DFT results

Ga2CoSSe3 in P1 by PBEsol+SOC (remark: not the ground state) => largest atomic spin magnetic moment 2.222 Bohr magnetons, maximum magnitude of the site-projected orbital moment 0.168 Bohr magnetons
BAlN2 in Pca21, -3% biaxial strain in the (001) plane by HSE06@PBE => calculated band gap 6.00 eV
TiZrSr2O6 in Fm-3m by r2SCAN meta-GGA => volume per atom 13.0 Å³ per atom
Hg2SiTe4 in P1 by DFT-LDA (remark: doubtful: it includes the strain energy of another functional's geometry) => configurational energy (I-4 ordering taken as zero) 70.70 meV atom⁻¹
TaSn2AlO6 in Fm-3m by SevenNet-0 (machine-learned potential) (remark: without LO-TO splitting) => highest Γ-point phonon frequency 869 cm⁻¹
AlGaPAs in Pmm2, -1% isotropic strain within the (001) plane by DFT (PBEsol) => a-axis length 3.893 Å, cell parameter along the b axis 3.895 Å, c-axis length 5.613 Å, crystal density 3.952 g/cc, average nearest-neighbor distance 2.385 Å, shortest center-to-vertex distance in the As coordination polyhedron 2.428 Å
Sb2AsTe in C2/m by r2SCAN meta-GGA => shortest center-to-vertex distance in the As coordination polyhedron 2.920 Å, maximum distance from As to its first-shell neighbors 3.036 Å
NbPt3 in P21/m, at 10 GPa by SG4 => volume per atom 14.8 Å³ per atom [expt.: NbPt3 (P21/m) at ambient pressure: volume = 15.35 Å³/atom (diffraction)]
MnPtIr3 in R3m, at p = 2.5 GPa by v2-sregTM => density of states within about 0.2 eV of the Fermi energy 1.071 states/eV per atom, spin polarisation near the Fermi level -1.46 %, largest atomic spin magnetic moment 1.620 Bohr magnetons
NiCo8Nb3 in P3m1, at p = 12 GPa by r2SCAN meta-GGA => total magnetic moment per atom 0.63 μ_B/atom
Ti in P6/mmm, -0.5% uniaxial strain parallel to [0001] by MEAM (force field) => energy difference ΔE with respect to the unstrained lattice 0.194 meV atom⁻¹, uniaxial normal stress (compression negative) -0.766 GPa
Cd3Ru2Y in P6/mmm by r2SCAN meta-GGA => a-axis length 5.464 Å, c-axis length 4.614 Å, crystal density 8.743 g/cc, average nearest-neighbor distance 2.824 Å, shortest center-to-vertex distance in the Y coordination polyhedron 3.155 Å, maximum distance from Y to its first-shell neighbors 3.155 Å
SrMg2Ag4 in I4/mmm, +3% uniaxial strain along [110] by HSE06 hybrid DFT (remark: doubtful) => density of states within about 0.2 eV of the Fermi energy 0.222 states/eV per atom
In3Cu2Ti3 in P-62m, under biaxial strain of +1.6% in the (0001) plane, other dimensions fixed by r2SCAN meta-GGA => calculated band gap 0.00 eV
α-quartz GeO2 in P3121 by AM05 => calculated band gap 3.05 eV [expt.: band gap = 6.6 eV (hexagonal, quartz type)]
Ga4Te2SeS in R3m by r2SCAN+rVV10 => volume per atom 26.6 Å³ per atom
Au3PdSr4 in Pmm2, +0.75% uniaxial strain parallel to [001] by DFT (PBEsol) => energy difference ΔE with respect to the unstrained lattice 0.219 meV atom⁻¹, uniaxial normal stress (compression negative) 0.380 GPa
MnCaO2 in P4/mmm by r2SCAN meta-GGA (remark: not the ground state) => volume per atom 12.1 Å³ per atom
GaHg3Sr in I4mm by WC => density of states within about 0.2 eV of the Fermi energy 0.449 states/eV per atom
NbTiHfCo6Si6 in Fmm2 by HSE06 hybrid DFT => calculated band gap 0.00 eV
B2 InTe by PET-MAD-S 1.6 (machine-learned potential) => volume per atom 28.5 Å³ per atom [expt.: InTe (Fm-3m): volume = 29.22 Å³/atom (diffraction)]
CsTiI3 in P63/mmc, -1% biaxial strain in the (10-10) plane by DFT (PBEsol) => c-axis length 6.227 Å, crystal density 5.157 g/cc, average nearest-neighbor distance 3.045 Å, shortest center-to-vertex distance in the Cs coordination polyhedron 3.902 Å, maximum distance from Cs to its first-shell neighbors 4.115 Å, strain component in the direction normal to (10-10) 0.829 %
RuTiSi in P-62m by PET-MAD-S 1.6 (machine-learned potential) => volume per atom 14.2 Å³ per atom [expt.: RuTiSi (Ima2): volume = 14.16 Å³/atom (diffraction)]
B6As5Sb in Pm, under biaxial strain of -3% in the (100) plane, other dimensions fixed by HSE06 hybrid DFT => calculated band gap 1.22 eV
NiGe in Pm-3m by r2SCAN meta-GGA => volume per atom 12.7 Å³ per atom [expt.: NiGe (Pnma): volume = 13.40 Å³/atom (diffraction)]
MoCuO4 in Cmcm by HSE06 hybrid DFT => calculated band gap 3.48 eV
PbCoGdSi2 in Aem2 by DFT (PBEsol) => total magnetic moment per atom 1.38 μ_B/atom
W3N in P6_322 by r2SCAN meta-GGA => density of states within about 0.2 eV of the Fermi energy 0.482 states/eV per atom
AlYSc2N4 in Cm by r2SCAN meta-GGA => volume per atom 11.9 Å³ per atom
ZrBaO3 in Pm-3m, at the lattice parameters of BaNpO3 by DFT (PBEsol) => calculated band gap 2.87 eV [expt.: unstrained ZrBaO3 (cubic perovskite, Pm-3m): band gap = 4.76 eV (UV-visible transmittance)]
W2SSe2Te in P3m1 by GW (G0W0 from r2SCAN) => calculated minimum direct band gap 1.373 eV
Rh3Zr2Y2 in R-3m by r2SCAN+rVV10 => density of states within about 0.2 eV of the Fermi energy 0.534 states/eV per atom